Compound  Symmetry  Method  Remark  Mean atomic volume [Å³/atom]  measured
Ni4Ag  R-3m  HSE06  doubtful  12.7  -
InMnGaF6  P312, trigonal  r²SCAN+rVV10  -  16.1  -
XeF2  I4/mmm, tetragonal  rVV10  -  20.4  -
Sn2Se3  P-3m1, trigonal  rVV10  -  27.4  -
ReMn2Ga  Fm-3m, cubic  r²SCAN+rVV10  doubtful: the cells may be in different spin or electronic states, so their differences needn't come from the stated change  12.1  -
Mg3PCl3  Pm, monoclinic  PBEsol  -  27.1  -
SnHg3ZnTe5  R3m  LDA  -  34.3  -
EuGe2-type CaSi2  -  PBEsol  -  20.9  volume 22.25 Å³/atom (diffraction)